First-principles data

ZnTi2O4 in Fd-3m (+1% biaxial strain in the (111) plane) was studied in SOGGA, where its density of states within about 0.4 eV of the Fermi energy equals 0.564 states/eV per atom.
Within HSE06 hybrid DFT, Na4AlGaF10 in C2/m is found to have an onset energy of strong light absorption (abs. coeff. 10/μm) of 9.268 eV, a R at 589 nm of 1.808 %, an index of refraction at 589 nm of 1.311, an extinction coefficient κ (λ = 589 nm) of 0.000, an index of refraction at 193 nm of 1.363 and an extinction coefficient κ (λ = 193 nm) of 0.000.
Cs4CdSc2Cl12 in R-3m was studied in DFT (PBEsol), where its E_form equals -2.04 eV per atom.
ZnTe in P6_422 (at 6 GPa) was studied in TASK, where its calculated direct band gap equals 2.070 eV. When ZnTe (F-43m) at ambient pressure is measured, the band gap is 2.26 eV.
ZrSnSi2O8 in I-4 (+1.5% biaxial strain in the (001) plane) was studied in r2SCAN meta-GGA, where its atomic volume equals 10.0 Å3/atom.
Within LAK, Sr2CrTaO6 in P4/mcc (remark: not the ground state) is found to have a largest local magnetic moment (spin contribution) of 2.783 Bohr magnetons.
Nb3VCr2Co2 in Cmmm was studied in HSE12s (remark: doubtful: it includes the strain energy of another functional's geometry), where its relative energy vs. I4mm ordering equals -26.98 meV atom⁻¹.
MnZnGa4O8 in F-43m (+2% biaxial strain in the (111) plane) was studied in MACE-MPA-0 (machine-learned potential), where its atomic volume equals 11.4 Å3/atom.
Within r²SCAN+SOC, YPt2Ge2 in I4/mmm is found to have a calculated E_gap of 0.00 eV.
Within SevenNet-0 (machine-learned potential), VTaCoSi2 in I-4m2 (remark: without LO-TO splitting) is found to have a top zone-centre optical mode of 646 1/cm.
Pb2ZnO3 in P-3m1 was studied in r2SCAN meta-GGA (remark: doubtful: the gap is so narrow that the bands may be inverted), where its hole eff. mass (directional harmonic avg.) equals 0.242 m₀.
Cd3PbSe4 in Pm-3m was studied in HSE06 hybrid DFT, where its calculated E_gap equals 0.00 eV.
Within HSE06 hybrid DFT, Ni10HgAu in C2/m (+4.5% shear strain between [010] and [100]) is found to have a calculated E_gap of 0.00 eV.
Within r2SCAN meta-GGA, WTeO6 in P6/mmm (-1.2% biaxial strain in the (11-20) plane) is found to have a strain component in the direction normal to (11-20) of 0.396 %.
Within DFT (PBEsol), Mg3Sn3Se4Te2 in C2/m is found to have an E_form of -0.67 eV per atom.
Within DFT (PBEsol), Bi2O2Te in I4/mmm is found to have a density of 9.648 g/cm^3, a ⟨d_NN⟩ of 2.549 Å, a unit-cell parameter a of 3.968 Å, a lattice constant c of 12.63 Å and an average Te-site bond length (20 nearest neighbors) of 3.646 Å. In the lab, it shows a = 3.98, c = 12.7 Å (tetragonal layered).
Within PBEsol+DMFT, SrNi2P2 in I4/mmm (+2.4% biaxial strain in the (110) plane) is found to have a max. long-lived d moment (PM state) of 0.061 Bohr magnetons, a max. d-shell μ_inst of 1.006 Bohr magnetons and a quasiparticle mass renormalisation of 1.195.
rhombohedral KNbO3 (-3% biaxial strain in the (11-20) plane) was studied in r2SCAN meta-GGA, where its calculated E_gap equals 2.45 eV.
Within HSE06 hybrid DFT, CoPtAl2 in P21 (+1.5% uniaxial strain along [100]) (remark: doubtful) is found to have an atomic volume of 13.8 Å3/atom.
Bi2Se2Te in R3m (+3% biaxial strain in the (0001) plane) was studied in HSE06+D3, where its strain component in the direction normal to (0001) equals -3.289 %.
Within MEAM (force field), D024 TiPt3 in P6_3/mmc (+1.12% shear strain between [0001] and [11-20]) is found to have a strain energy of 0.435 meV atom⁻¹ and a tangential stress of 0.811 GPa.
C10H5ClO3 in P-1 (at 4 GPa) was studied in rVV10, where its atomic volume equals 9.1 Å3/atom. In experiments on C10H5ClO3 (P-1) at ambient pressure, the volume is 10.95 Å³/atom (100 K, diffraction).
K2I3Br in C2/m was studied in DD-RSH-CAM, where its calculated direct band gap equals 4.295 eV.
NiCu2Sn4 in R-3m (-1.5% biaxial strain in the (0001) plane) was studied in DFT (PBEsol), where its atomic volume equals 18.8 Å3/atom.